Calculated properties

hafnium ditelluride (P-3m1)
functional: DFT-LDA
volume: 28 Å³ per atom

zirconium disulfide, 2D sheet, lattice fixed to that of SnS2
functional: hybrid DFT (HSE06)
calculated smallest direct gap: 2.629 eV

LaLuO2S (P3m1), biaxially strained by -1.5% in the (0001) plane
functional: SevenNet-l3i5 (machine-learned potential)
remark: without LO-TO splitting
top optical phonon: 671 cm⁻¹

YSc2InN4 (I-4m2), uniaxially strained by -2% along [110]
functional: PET-OMat-S (machine-learned potential)
energy relative to the unstrained cell: 4.614 meV/atom
uniaxial stress, positive in tension: -5.918 GPa

ScNbN2Br2 (P-6m2), lattice fixed to that of ScNbN2I2
functional: rSCAN
density of states within about 0.2 eV of the Fermi level: 0.860 states/eV per atom

AlB5N6 (P-62m), uniaxially strained by +1.5% along [1-100]
functional: GFN1-xTB (tight binding)
energy relative to the unstrained cell: 3.809 meV/atom
uniaxial stress, positive in tension: 7.925 GPa

Al2ScN3 (P3m1)
functional: AM05
mean electron mass: 0.84 electron masses

B1 zirconium carbide
functional: DFT (PBEsol)
elastic constant C44: 155.8 GPa
Poisson's ratio (Hill average): 0.209
longitudinal speed of sound in a polycrystal: 8.312 km/s
transverse speed of sound in a polycrystal: 5.042 km/s
elastic Debye temperature: 710.2 K
lab value: C44 = 159.3 GPa (cubic, single crystal, 298 K), Poisson's ratio = 0.19 (298 K), longitudinal speed of sound = 8.24 km/s (298 K), Debye temperature = 587 K (diffraction)

Be2YN2Cl (P-6m2), biaxially strained by -1.6% in the (0001) plane
functional: DFT-LDA
calculated smallest direct gap: 1.266 eV

α-quartz silica
functional: PBE+D3
volume: 12 Å³ per atom
lab value: volume = 12.56 Å³/atom (298 K, diffraction)

Cu2NbN2Br (P-6m2), biaxially strained by +1.5% in the (10-10) plane
functional: PET-MAD-S 1.6 (machine-learned potential)
volume: 13 Å³ per atom

LiCdPO4 (I-4)
functional: DFT (PBE)
energy of formation: -2.1 eV per atom